| Formula | Symmetry | Case | Theory | Remark | Result | lab value |
|---|---|---|---|---|---|---|
| tetragonal TiAgGa$_{2}$ | #123 | - | r²SCAN | - | ΔE$_{f}$ -0.29 eV per atom | - |
| LiIrSe2 | P-3m1 | - | DFT-LDA | - | cell volume per atom 17.1 Å^3/atom | - |
| orthorhombic Ti$_{2}$WMoS$_{2}$Se$_{6}$ | #25 | - | vdW-DF-cx | doubtful: it includes the strain energy of another functional's geometry | ΔE$_{f}$ -0.88 eV per atom | - |
| cubic MgSc$_{3}$O | #221 | +3% shear deformation between [110] and [001] | HSE12 | - | computed band gap 0.00 eV | - |
| Pb5SSeTe3 | R3m, no. 160 | - | MACE-MPA-0 (machine-learned potential) | doubtful: it relaxed to a cell whose proportions differ from the given one's by over 8% | ΔE$_{f}$ -0.31 eV per atom | - |
| rhombohedral BaCaCuIn | #160 | - | r²SCAN+rVV10 | - | computed band gap 0.00 eV | - |
| orthorhombic MgTi$_{2}$O$_{5}$ | #59 | - | WC | - | cell volume per atom 12.0 Å^3/atom | MgTi2O5 (Cmcm): volume = 11.37 Å³/atom (diffraction) |
| tetragonal SrNbNO$_{2}$ | #108 | - | HSE | - | lowest optical phonon frequency at Γ (imaginary shown as negative) 62.31 cm⁻¹ | - |
| trigonal HfV$_{2}$SiC$_{4}$ | #156 | keeping the HfCr$_{2}$SiC$_{4}$ lattice | SevenNet-l3i5 (machine-learned potential) | without LO-TO splitting | highest Γ-point phonon frequency 874 cm⁻¹ | - |
| cubic Au$_{3}$NbTe$_{4}$ | #215 | biaxial ε$_{∥}$ = -1%, (110) plane | HSE | - | computed band gap 1.48 eV | - |
| tetragonal Ba$_{2}$SrSc | #99 | - | PET-MAD-S 1.6 (machine-learned potential) | - | cell volume per atom 48.4 Å^3/atom | - |
| tetragonal GaB$_{2}$N$_{2}$P | #119 | - | SevenNet-0 (machine-learned potential) | doubtful: it relaxed to a cell whose proportions differ from the given one's by over 8% | cell volume per atom 9.5 Å^3/atom | - |
| cubic PtAg$_{3}$ | #221 | - | vdW-DF2 | - | density of electronic states g(E) within roughly 0.2 eV on either side of the Fermi level 0.287 states/eV per atom; Fermi velocity averaged over the Fermi surface 9.825 10⁵ m/s | - |
| monoclinic Na$_{2}$PbGeSe$_{4}$ | #8 | - | PET-MAD-S 1.6 (machine-learned potential) | - | cell volume per atom 25.5 Å^3/atom | - |
| tetragonal Ca$_{2}$IrInN | #123 | - | DFT-LDA | - | computed band gap 0.00 eV | - |
| trigonal Ba$_{2}$SrAs$_{2}$ | #164 | - | GGA-PBEsol | - | bulk modulus B 34 GPa | - |